Calculated properties

1. CdIn2S4 (Fd-3m, #227), based on the r2SCAN crystal structure: G0W0@r2SCAN theoretical direct gap Eg^dir 2.49 eV; vs measured: smallest direct gap 2.62 eV (spinel, 300 K, allowed transition, optical)
2. Bi2Fe4O9 (Pbam), on the r2SCAN+U structure: CAM-B3LYP theoretical direct gap Eg^dir 6.68 eV; vs measured: Bi2Fe4O9 (Pbam): smallest direct gap 2.8 eV (film, optical)
3. LBO (LiB3O5): r2SCAN theoretical direct gap Eg^dir 7.17 eV; vs measured: band gap 7.78 eV (298 K, direct)
4. cerussite (PbCO3) (Pnma, #62): r2SCANh theoretical direct gap Eg^dir 4.65 eV; vs measured: band gap 4.4 eV
5. CaI2 (P-3m1, #164), based on the r²SCAN-rVV10 crystal structure: r2SCAN0 theoretical direct gap Eg^dir 6.29 eV
6. HoCoO3 (Pnma): HSE06 (remark: 4f levels left out) theoretical direct gap Eg^dir 3.25 eV
7. Na3WO4Cl (P4/nmm, #129), based on the r2SCAN crystal structure: HSE06 theoretical direct gap Eg^dir 6.30 eV
8. Cs2CuNbSe4 (Fddd), on the r2SCAN+rVV10 structure: PBE0 theoretical direct gap Eg^dir 3.62 eV
9. spinel CdIn2O4, based on the r2SCAN crystal structure: PBEsol-1/2 theoretical direct gap Eg^dir 3.14 eV
10. CaV2O6 (C2/m, #12): PBE0 (remark: it relaxed far from the starting structure) theoretical direct gap Eg^dir 5.44 eV
11. alpha-Mg3Sb2, based on the r²SCAN-rVV10 crystal structure: HLE17 theoretical direct gap Eg^dir 1.68 eV
12. dolomite CaMg(CO3)2 (R-3): HSE06 theoretical direct gap Eg^dir 7.71 eV
13. pyrochlore AgSbO3, based on the r2SCAN crystal structure: HSE06 with spin-orbit coupling theoretical direct gap Eg^dir 2.00 eV; vs measured: optical gap 2.3 eV (at room temperature, by spectroscopic ellipsometry, on a polished pressed pellet)
14. GdCd4O(BO3)3 (Cm, #8), based on the r2SCAN crystal structure: HSE06 theoretical direct gap Eg^dir 3.78 eV
15. BaMn2As2 (I4/mmm, #139): vdW-DF2 theoretical direct gap Eg^dir 0.39 eV
16. gamma-Ag2WO4 (Fd-3m, #227): r2SCAN+rVV10, corrected for spin-orbit coupling theoretical direct gap Eg^dir 1.96 eV; vs measured: band gap 3.21 eV (powder, diffuse reflectance)